Relaxed structures from a DFT study of interstitial W in HfS2 (P-3m1)

They can include metastable forms and reference structures, such as a clean host or a free molecule. Learned potentials proposed many of the starting structures, and made any amorphous part.

A periodic cell (Hf18S36W), relaxed in DD-RSH-CAM:
55
Lattice="10.8913 0 0 5.4457 9.4321 0 0 0 11.7602" pbc="T T T"
Hf 3.661 0.035 0.039
Hf 7.248 0.036 0.045
Hf 1.854 3.147 0.038
Hf 9.05 3.147 0.038
Hf 3.657 6.255 0.047
Hf 7.251 6.254 0.03
Hf 5.45 3.142 0.104
Hf 10.898 6.288 0.072
S 3.623 2.088 1.507
S 7.286 2.088 1.516
S 10.921 2.07 1.545
S 9.062 5.231 1.486
S 12.72 5.238 1.482
S 5.459 5.255 1.517
S 7.253 8.419 1.539
S 10.898 8.39 1.481
S 14.548 8.395 1.536
W 0.002 0.002 2.937
S 1.794 1.042 4.335
S 9.088 1.016 4.336
S 5.418 7.367 4.329
S 5.441 1.046 4.392
S 3.621 4.196 4.391
S 7.279 4.205 4.389
S 10.883 4.18 4.357
S 9.056 7.348 4.359
S 12.72 7.349 4.365
Hf 5.442 3.148 5.802
Hf 9.091 3.181 5.843
Hf 12.685 3.18 5.826
Hf 7.29 6.289 5.836
Hf 10.893 6.294 5.769
Hf 14.487 6.286 5.835
Hf 9.092 9.402 5.828
Hf 12.677 9.402 5.834
Hf 16.327 9.425 5.912
S 3.596 2.083 7.227
S 7.275 2.083 7.223
S 5.442 5.254 7.227
S 10.892 2.118 7.292
S 12.672 5.247 7.265
S 9.092 5.251 7.27
S 10.879 8.349 7.268
S 7.282 8.37 7.292
S 14.489 8.367 7.285
S 1.853 1.069 10.343
S 9.06 1.066 10.343
S 5.45 7.32 10.343
S 5.459 1.086 10.365
S 3.67 4.186 10.37
S 7.25 4.185 10.362
S 10.899 4.18 10.407
S 9.065 7.353 10.411
S 12.745 7.353 10.408
Hf 0.017 0.014 11.721
